Simulation summary

compound  space group  system  functional  remark  result  experiment
IrPbCsH6  P3m1  -  DFT-PBEsol  -  direction-averaged hole mass mh (harmonic mean) 1.641 m₀; Voigt–Reuss–Hill shear modulus 10.84 GPa; E_Hill 27.68 GPa; elastic modulus C11 48.72 GPa; elastic modulus C12 19.73 GPa  -
Ni2Y2Si  Immm  -  DFT-r2SCAN  -  electron-phonon interaction constant lambda 0.516; electron mean free path at room temperature 3.259 nm  -
AlIn4N2As3  R3m  -  HISS  -  V/N 21.2 Å³ per atom  -
Ba4TeS3  Pm-3m  -  B1WC  -  calculated bandgap energy 2.83 eV  -
PtRhFeV  Pmmm  +1% strain along [001], no Poisson relaxation  DFT-r2SCAN  doubtful  lowest q = 0 optical phonon frequency ν_opt (minus sign if imaginary) 112.6 cm⁻¹  -
NbMg2O3  C2/m  -  DFT-PBEsol  doubtful: it relaxed to a cell whose proportions differ from the given one's by over 8%  V/N 9.9 Å³ per atom  -
NaHBrI  Pm  -  evGW@r2SCAN  -  calculated bandgap energy 6.72 eV  -
PbCd5S6  R3  -  optPBE-vdW  -  V/N 27.8 Å³ per atom  -
BaSe3  C2/m  -  PET-OMat-S+D3(BJ) (machine-learned potential)  -  V/N 28.8 Å³ per atom  BaSe3 (P-421m): volume 28.15 Å³/atom (diffraction)
permingeatite (Cu3SbSe4)  -  -  DFT-PBEsol  without LO-TO splitting  highest optical phonon frequency at Γ 208 cm⁻¹  -
Ruddlesden-Popper Ba2PbO4  I4/mmm  -  DFT-HSE06  -  calculated direct gap Eg,dir 3.106 eV  -
GaNiPt2  P4/mmm  applied [001]–[100] shear of +4.5%  DFT-PBEsol  -  DOS within ~0.2 eV of EF 0.849 states/eV per atom; mean Fermi velocity ⟨vF⟩ 2.846 10⁵ m/s; spin polarization near the Fermi level -7.96 %; largest local spin magnetic moment μ_spin 0.272 μB; strain energy 9.024 meV per atom; shear stress 4.586 GPa  -
SnLiSb  P3m1  -  r2SCAN+rVV10  -  formation energy -0.23 eV atom⁻¹  -
Al3Ga2P4As  Imm2  -1.2% isotropic strain within the (010) plane  DFT-PBEsol  -  strain energy 3.262 meV per atom; mean biaxial stress (tension positive) -2.113 GPa  -
Mo2TiSe6  P3m1  ε_biax = -1.5% in the (0001) plane, all other strains zero  GFN1-xTB (tight binding)  doubtful: it relaxed to a cell whose proportions differ from the given one's by over 8%  DOS within ~0.2 eV of EF 0.484 states/eV per atom; strain energy 4.086 meV per atom; mean biaxial stress (tension positive) -2.371 GPa  -
Si2N2O  Cmc21  +3.38% shear strain between [001] and [100]  DFT-r2SCAN  without LO-TO splitting  highest optical phonon frequency at Γ 1081 cm⁻¹  -